Simulation summary

compound, space group, system, experiment, functional, remark, net moment [μB/atom]
Cu3Au-type CrPt3, -, -, "net moment 0.63 μB/atom (from the magnetisation, on an annealed alloy)", r2SCAN+SOC, -, 0.75
AgCo2NiF8, -, "(010) film, about 10 Å thick (on the ordered crystal's own axes), with Cl for the outermost F", -, HISS, -, 0.66
CrPdAs (chromium palladium arsenide), #62, "(001) surface, 7.5 Å film", -, DFT-HSE06, -, 1.13
MnCr2O8, P-3, "sheet, 2 layers", -, DFT-HSE06, -, 0.27
Ni-Ag-Cu compound NiAgCu2, #160, -, -, r2SCAN+rVV10, doubtful, 0.08
Mo-Co-Pt compound MoCo2Pt, -, "(100)-oriented film, about 7 Å thick, with Ir for the outermost Co", -, DFT-HSE06, -, 0.36
Mn-Cu-In compound Mn3CuIn4, #139, -, -, DFT-r2SCAN, not the ground state, 1.39
PtV2Te6 (platinum vanadium telluride), #12, -, -, HLE17, -, 0.42